monoclinic ordered Sn0.5Si0.5O2 (space group C2) was studied in r2SCAN, where its density equals 3.305 g/cm³, its mean distance to the nearest neighbour equals 1.751 Å, its lattice constant a equals 9.024 Å, its lattice constant b equals 5.188 Å, its lattice constant c equals 9.570 Å and its β of the conventional cell equals 109.0 °. monoclinic CoMo2S4 (space group C2/m) was studied in PBE, where its volume equals 15.2 Å³/atom. In experiments on it, the volume is 15.82 Å³/atom (diffraction). Within HSE06@PBE, the tetragonal AlLaO3 (100) surface (space group I4/mcm) (film thickness 8.1 Å) is found to have a calculated smallest direct gap of 5.625 eV. In the lab, bulk AlLaO3 (R-3c) shows a band gap of 5.6 eV (single crystal, optical measurement). Within PBE, the orthorhombic TaLaO4 (010) surface (film thickness 15.0 Å) is found to have an electron affinity of 2.80 eV. Within PBEsol, tin at the germanium position (site 1 of 2) in triclinic GeSi6 (space group P1) (substitution level 1/4) is found to have a substitution energy of 0.43 eV. monoclinic AlInSe3 (space group Cc) was studied in MACE-MPA-0 (machine-learned potential), where its shear modulus (Hill average) equals 15.40 GPa, its Young's modulus (Hill average) equals 38.33 GPa, its highest zone-centre vibration of the computed cell equals 374.1 cm⁻¹, its Poisson's ratio (Hill average) equals 0.244, its longitudinal speed of sound in a polycrystal equals 3.213 km/s and its transverse speed of sound in a polycrystal equals 1.869 km/s. A neutral As vacancy (site 4 of 5) in Al6PAs5 (space group P3m1) (48-atom cell) was studied in r2SCAN (remark: doubtful: the moment doesn't fit the electron count, so bands are partly filled on this k-mesh), where its calculated widest gap near the Fermi level equals 0.262 eV and its calculated gap between filled and empty levels equals 0.000 eV. monoclinic ordered MoS1.5Se0.5 (space group P2/m) was studied in LDA (remark: doubtful), where its mean electron effective mass equals 0.69 m_e.